Computed values

CoNi5O6 (space group P-3m1), (0001) biaxial strain, ε = +1.2%
functional: PBEsol
strain normal to the (0001) plane: -1.553 %

In2Ga2SSe3 (space group P3m1), (0001) biaxial strain, ε = -2%
functional: PBE+D3(BJ)
energy relative to the unstrained cell: 6.656 meV/atom
mean in-plane stress, positive in tension: -2.017 GPa

Ga2B2N3As (space group Pmm2), at 1 GPa
functional: rVV10
mean electron effective mass: 0.30 electron masses

Zr3Nb2WN6 (space group Cmmm)
functional: r2SCAN
calculated band gap: 0.0 eV

Hf3VS8 (space group P-3m1), (0001) biaxial strain, ε_∥ = +2%, ε_⊥ = 0
functional: rVV10
largest spin moment on one atom: 1.190 μB
energy relative to the unstrained cell: 8.092 meV/atom
mean in-plane stress, positive in tension: 2.873 GPa

W3MoS8 (space group P-6m2), (0001) biaxial strain, ε = -1.5%
functional: PBE+D3(BJ)
energy relative to the unstrained cell: 7.854 meV/atom
mean in-plane stress, positive in tension: -4.734 GPa

Al3As2Sb (space group Imm2)
functional: PBE
remark: doubtful
hole mass (harmonic mean over directions): 0.219 m_e

ZnGeN2 (space group R3m)
functional: PBE+D3(BJ)
volume: 12 Å³ per atom
experiment: ZnGeN2 (Pna21): volume = 11.40 Å³/atom (diffraction)

cubic perovskite BaRuO3
functional: LDA
remark: doubtful
largest spin moment on one atom: 0.109 μB

SnGeO2 (space group P4/nmm), (001) biaxial strain, ε = -0.75%
functional: rVV10
volume: 17 Å³ per atom

BaCr2P4O14 (space group P-1)
functional: PBE+U
largest spin moment on one atom: 2.910 μB

hcp Tl, (0001) biaxial strain, ε_∥ = +1%, ε_⊥ = 0
functional: r2SCAN
density of states within about 0.2 eV of the Fermi level: 0.419 states/eV per atom
mean Fermi velocity: 11.06 10⁵ m/s
energy relative to the unstrained cell: 1.061 meV/atom
mean in-plane stress, positive in tension: 0.642 GPa